At the r2SCAN meta-GGA level, monoclinic Ag<sub>2</sub>ZnSiS<sub>2</sub>Se<sub>2</sub> (C2, #5) shows a V/N of 22.3 A^3/atom.
According to DFT (PBEsol), rhombohedral Al<sub>6</sub>BP<sub>7</sub> (R3m, #160) has a computed smallest valence-to-conduction band gap at the same k-point of 1.015 eV.
According to OFR2, anti-CdI2-type Ti<sub>2</sub>O (P-3m1, #164) has a V/N of 12.0 A^3/atom.
According to AM05+SOC, cubic ordered Zr<sub>0.5</sub>Ti<sub>0.5</sub>Fe<sub>2</sub> (F-43m, #216) (remark: doubtful) has a mean density of states in a window of roughly ±0.2 eV centred on E<sub>F</sub> of 0.877 states/eV per atom, a maximum atom-resolved spin moment of 1.920 Bohr magnetons and a maximum on-site orbital magnetic moment (absolute value) of 0.046 Bohr magnetons.
At the PET-OMAD-S (machine-learned potential) level, ScAlO3 (R3c) shows a V/N of 9.7 A^3/atom. Experimentally, ScAlO3 (Pnma) has a volume of 9.30 Å³/atom (diffraction).
According to AM05, tetragonal Sr<sub>2</sub>AuSb (P4/mmm, #123) has a lowest zone-centre optic mode frequency (negative when imaginary) of 40.16 cm^-1.
At the SCAN+rVV10 level, orthorhombic ordered Sn<sub>0.75</sub>Si<sub>0.25</sub>O<sub>2</sub> (Cmmm, #65) shows a V/N of 10.9 A^3/atom.
According to SG4, Ba2BN2Cl (R-3m) has an E<sub>form</sub> of -1.42 eV per atom.
According to DFT (PBEsol), orthorhombic PdAs<sub>2</sub> (Pnnm, #58) has a resistivity ρ at 300 K of 19.3 micro-ohm cm.
According to DFT (PBEsol), orthorhombic Cd<sub>5</sub>MgS<sub>4</sub>Se<sub>2</sub> (Pmm2, #25) (remark: doubtful) has an ε<sub>∞</sub> (isotropic average) of 6.293 and a static refractive index n(0) averaged over directions of 2.509.
According to r2SCAN meta-GGA, orthorhombic ScZn<sub>2</sub> (Cmmm, #65) has a mean density of states in a window of roughly ±0.4 eV centred on E<sub>F</sub> of 0.618 states/eV per atom, an isotropically averaged Drude plasma energy of 5.703 eV, a ρ × λ (directional average) of 9.844 10⁻¹⁶ Ω m² and an energy difference ΔE with respect to the P6/mmm phase of 0.10 meV per atom.
At the DFT (PBEsol) level, trigonal Ca<sub>3</sub>SSe<sub>2</sub> (P-3m1, #164) (at 0.5 GPa) shows a V/N of 24.1 A^3/atom.
According to PET-OMat-S (machine-learned potential), spinel ZnGa<sub>2</sub>O<sub>4</sub> (-0.5% uniaxial strain along [111]) has a strain energy per atom of 0.215 meV per atom and a tension-positive uniaxial stress of -1.273 GPa.
At the AM05 level, orthorhombic InGa<sub>2</sub>BP<sub>3</sub>Sb (Amm2, #38) shows a computed VBM–CBM gap of 0.61 eV.
According to HSE06+D3(BJ), trigonal WMoS<sub>3</sub>Se (P3m1, #156) (at 4 GPa) has a computed smallest valence-to-conduction band gap at the same k-point of 1.592 eV.
At the PBE0-1/3 level, cubic AlTaO<sub>4</sub> (F-43m, #216) shows a computed smallest valence-to-conduction band gap at the same k-point of 7.979 eV.